PET-OMat-S (machine-learned potential) gives tetragonal MnNiCo₂ (P4mm) a V/N of 10.8 Å³/atom.

PET-OMat-S (machine-learned potential) gives tetragonal silver(I) selenide (Ag₂Se) (I4/mmm) (+1% isotropic strain within the (001) plane) (remark: without LO-TO splitting) a highest-frequency Γ mode without LO–TO splitting of 79 cm-1.

PBE+D3(BJ) gives rhombohedral RbLuAsI (R3m) a lowest optical phonon frequency at Γ (imaginary shown as negative) of 58.63 cm-1.

r²SCAN predicts that InTlS₂-III has a V/N of 24.2 Å³/atom. In experiments on InTlS2 (P63/mmc), the volume is 23.63 Å³/atom (diffraction).

GGA-PBEsol gives WTi3Si4 (Pm) a formation energy from the elements of -0.65 eV/atom.

PET-OMAD-S (machine-learned potential) gives Ta6AlSb (Pm-3) a polycrystalline longitudinal sound velocity of 4.426 km s⁻¹, a S-wave velocity of the polycrystalline material of 2.342 km s⁻¹ and a Debye temperature from elastic wave velocities of 299.9 K.

LDA gives As2S3 (P-1) (-1.5% uniaxial strain along [100]) a calculated minimum vertical band gap of 1.703 eV. When unstrained As2S3 (phase not stated) is measured, the smallest direct gap is 2.9 eV (single crystal, 10 K, strong direct-transition edge, optical absorption).

LDA gives AgTaO3 (R-3c) (-1.5% uniaxial strain along [0001]) a calculated E_gap of 1.67 eV.

PET-MAD-S 1.6 (machine-learned potential) gives rhombohedral Ge₂BiSb₃Te₈ (R3m) (+1% isotropic strain within the (0001) plane) a ΔE vs. the undeformed cell of 0.868 meV atom⁻¹ and a mean in-plane stress (negative in compression) of 0.465 GPa.

GGA-PBE gives tetragonal SrCaCu₂O₄ (P4/mmm) a V/N of 12.9 Å³/atom.

GGA-PBE predicts that trigonal SrMg₂P₂ (P3̄m1) (in the SrMg₂As₂ lattice) has a me* of 0.40 m_0.

PBE+U predicts that Sr2MnAl3O8 (P21) has a magnetic moment per atom of 0.29 μB/atom.

GGA-PBEsol predicts that zinc-blende SnC (F-43m) has a me* of 0.08 m_0.

r²SCAN predicts that C15 CaAl₂ (+3% isotropic strain within the (001) plane) has a D(E) averaged from about 0.2 eV below to about 0.2 eV above EF of 0.414 states/eV per atom.

PET-OMAD-S (machine-learned potential) predicts that Ba2ZrTiO6 (P4/mmm) has a V/N of 13.6 Å³/atom.

GGA-PBEsol predicts that rhombohedral SiGe (R3m) has a directionally averaged hole effective mass (harmonic mean) of 0.175 m_0.

GGA-PBEsol predicts that tetragonal Sr₂TiRuO₆ (I4/m) (+1.6% isotropic strain within the (001) plane) has a lattice parameter a of 5.590 Å, a lattice parameter c of 7.716 Å, a mass density of 5.788 g/cm^3 and a mean nearest-neighbour distance of 2.109 Å.

GGA-PBEsol predicts that CsCaIBr2 (P4/mmm) (remark: doubtful: it includes the strain energy of another functional's geometry) has a formation energy from the elements of -2.01 eV/atom.

GFN1-xTB (tight binding) gives rhombohedral Sn₂GeSi (R3m) (remark: without LO-TO splitting) a highest-frequency Γ mode without LO–TO splitting of 389 cm-1.

rigid-ion Morse (force field) predicts that orthorhombic BaZrTi₂O₇ (Imma) (remark: without LO-TO splitting) has a highest-frequency Γ mode without LO–TO splitting of 1095 cm-1.

GGA-PBE gives orthorhombic BaSiN₂ (Cmce) a lattice parameter a of 5.657 Å, a unit-cell edge length b of 11.59 Å, a lattice parameter c of 7.652 Å, a mass density of 5.120 g/cm^3, a mean nearest-neighbour distance of 2.019 Å and a minimum first-shell coordination distance d_min of N of 1.732 Å. In the lab, it shows a = 5.605, b = 11.361, c = 7.585 Å (150 K, X-ray diffraction, on the paper's own axes).

WC predicts that Li2RhInO4 (P-3m1) has a calculated E_gap of 0.37 eV.

GGA-PBEsol gives orthorhombic Cd₂ZnF₆ (Immm) (at 6 gigapascals) a me* of 0.37 m_0.

MACE-MPA-0 (machine-learned potential) predicts that HgPbSTe (P3m1) (remark: without LO-TO splitting) has a highest-frequency Γ mode without LO–TO splitting of 192 cm-1.